{"compound": "MgZn7S6Se2", "space_group": "#156", "method": "r²SCAN", "average volume per atom [A^3/atom]": 20.7}
{"compound": "Ge4S2SeTe", "space_group": "#6", "system": "biaxial ε∥ = +3%, (001) plane", "method": "GW (G0W0 from PBEsol)", "calculated E_gap [eV]": 1.07}
{"compound": "Y2ScInN4", "space_group": "#10", "system": "biaxial ε∥ = -2.4%, (001) plane", "method": "GW (G0W0 from PBE)", "calculated E_gap [eV]": 1.29}
{"compound": "LiCaAlF6", "space_group": "P-31c", "system": "+1% biaxial strain in the (0001) plane", "method": "PBE+D3(BJ)", "calculated Eg^dir [eV]": 7.555, "experiment": "unstrained LiCaAlF6 (P-31c): band gap 12.65 eV (single crystal, synchrotron VUV reflection and luminescence excitation spectra)"}
{"compound": "sodium yttrium fluoride", "space_group": "#166", "system": "+1.5% strain along [0001], no Poisson relaxation", "method": "PET-MAD-S 1.6 (machine-learned potential)", "remark": "without LO-TO splitting", "highest Γ-point phonon frequency [1/cm]": 448}
{"compound": "Er2Fe2AlSi4", "space_group": "#64", "method": "GGA-PBE", "heat of formation [eV per atom]": -0.51}
{"compound": "HfTiSe4", "space_group": "#164", "method": "rev-vdW-DF2", "average volume per atom [A^3/atom]": 23.1}
{"compound": "HfPdAl", "space_group": "#216", "method": "WC", "DOS near EF (about ±0.2 eV) [states/eV per atom]": 1.791, "Fermi-surface average of vF [10⁵ m/s]": 1.508}
{"compound": "Ga2NAs", "space_group": "#156", "system": "using the Ga2NP cell parameters", "method": "GGA-PBEsol", "avg. NN distance rNN [Å]": 2.078, "average distance from the As site to its 4 nearest neighbors [Å]": 2.309}
{"compound": "Ge2CTe6", "space_group": "#21", "method": "GGA-PBEsol", "average volume per atom [A^3/atom]": 38.2}
{"compound": "ditantalum hydride", "space_group": "#12", "method": "vdW-DF-cx", "remark": "doubtful: it includes the strain energy of another functional's geometry", "heat of formation [eV per atom]": -0.14, "experiment": "Ta2H (phase not stated): formation enthalpy -32.6 kJ/mol (single crystal, 298 K)"}
{"compound": "Ga3N2Sb", "space_group": "#156", "method": "GGA-PBEsol", "heat of formation [eV per atom]": -0.29}
{"compound": "NaAlGa", "space_group": "#129", "method": "GGA-PBEsol", "heat of formation [eV per atom]": -0.06}
{"compound": "MoSSe", "system": "two-dimensional structure", "method": "PBEsol+SOC", "calculated E_gap [eV]": 1.59}
{"compound": "Ti3Nb3Al2C4", "space_group": "#164", "system": "biaxial ε∥ = +2%, (0001) plane", "method": "GGA-PBEsol", "DOS near EF (about ±0.4 eV) [states/eV per atom]": 0.322, "total energy per atom referenced to zero strain [meV/atom]": 10.74, "average in-plane stress (tensile positive) [GPa]": 6.489}
{"compound": "InGa4YN6", "space_group": "#156", "system": "biaxial ε∥ = -0.5%, (0001) plane", "method": "GGA-PBEsol", "average volume per atom [A^3/atom]": 13.0}
{"compound": "manganese(II) oxide", "space_group": "#119", "system": "biaxial ε∥ = -0.75%, (001) plane", "method": "rigid-ion Morse (force field)", "average volume per atom [A^3/atom]": 13.9, "experiment": "unstrained MnO (Fm-3m): volume 10.96 Å³/atom (diffraction)"}
{"compound": "Hf6Co7Zn16", "space_group": "#225", "method": "GGA-PBE", "heat of formation [eV per atom]": -0.16}
{"compound": "VHfTaC3", "space_group": "#164", "system": "+0.8% uniaxial deformation along [0001]", "method": "rev-vdW-DF2", "DOS near EF (about ±0.4 eV) [states/eV per atom]": 0.345}
{"compound": "PbSiC2", "space_group": "#156", "system": "biaxial ε∥ = -3%, (0001) plane", "method": "PET-OMat-S (machine-learned potential)", "total energy per atom referenced to zero strain [meV/atom]": 24.71, "average in-plane stress (tensile positive) [GPa]": -9.666}
{"compound": "Pb2SnTiO6", "space_group": "#99", "system": "-1% uniaxial deformation along [100]", "method": "LDA", "calculated Eg^dir [eV]": 2.113}
{"compound": "Na6O2BrI", "space_group": "P4/mmm", "system": "-0.5% biaxial strain in the (100) plane", "method": "GGA-PBE", "average volume per atom [A^3/atom]": 20.3}
{"compound": "YGe2SbTe5", "space_group": "#156", "system": "P3m1 chemical order, 30% hetero-pairs", "method": "SevenNet-0 (machine-learned potential)", "remark": "doubtful: it includes the strain energy of another functional's geometry", "heat of formation [eV per atom]": -0.47}
{"compound": "Fe3CoMn3", "space_group": "#8", "system": "biaxial ε∥ = +1%, (100) plane", "method": "r²SCAN", "remark": "doubtful", "average volume per atom [A^3/atom]": 10.2}
{"compound": "PbBi2Te4", "system": "sheet", "method": "TPSS", "E_vac − E_CBM [eV]": 4.40}
{"compound": "titanium disulfide", "space_group": "#164", "method": "PET-MAD-S 1.6 (machine-learned potential)", "remark": "doubtful: it includes the strain energy of another functional's geometry", "heat of formation [eV per atom]": -1.51, "experiment": "formation enthalpy -97.3 kcal/mol, or -1.41 eV/atom (α, 298 K)"}
{"compound": "TaW2ReSe8", "space_group": "#25", "system": "+0.8% uniaxial deformation along [001]", "method": "PBE+D3(BJ)", "length of lattice vector a [Å]": 3.322, "unit cell dimension b [Å]": 12.45, "unit-cell edge length c [Å]": 5.776, "crystal density [g/cc]": 9.502, "avg. NN distance rNN [Å]": 2.536, "distance from selenium to the closest atom in its first coordination shell [Å]": 2.516}
{"compound": "Ti3MoSi3Ge", "space_group": "#25", "method": "GGA-PBEsol", "DOS near EF (about ±0.2 eV) [states/eV per atom]": 0.618}
{"compound": "h-boron nitride", "space_group": "#194", "system": "-1% uniaxial deformation along [11-20]", "method": "LDA", "remark": "doubtful", "hole eff. mass (directional harmonic avg.) [mₑ]": 0.910}
{"compound": "body-centered cubic tungsten", "method": "GGA-PBEsol", "elastic tensor component C44 [GPa]": 151.7, "Tm [K]": 3532, "νH": 0.291, "vL (polycrystal) [km s⁻¹]": 5.255, "transverse sound velocity vt of the polycrystalline aggregate [km s⁻¹]": 2.851, "Debye temperature derived from elastic moduli [K]": 378.1, "experiment": "C44 160.72 GPa (bcc, single crystal, 300 K), melting point 3370 °C (approximate), Poisson's ratio 0.27 (298 K, typical handbook value, wrought metal), longitudinal speed of sound 5.41 km/s (polycrystal, drawn), transverse speed of sound 2890 m/s (298 K, annealed), Debye temperature 384 K (from elastic constants, T to 0 K)"}
{"compound": "ZrHf2N4", "space_group": "#160", "method": "PET-OMAD-S (machine-learned potential)", "shear modulus (VRH average) [GPa]": 122.0, "modulus of elasticity (Hill average) [GPa]": 307.3, "elastic tensor component C11 [GPa]": 396.5, "elastic tensor component C12 [GPa]": 133.8, "elastic tensor component C13 [GPa]": 109.2, "elastic tensor component C33 [GPa]": 415.5}
{"compound": "TlCdVO4", "space_group": "#63", "method": "PBE+U", "magnetization M [μB/atom]": 0.00}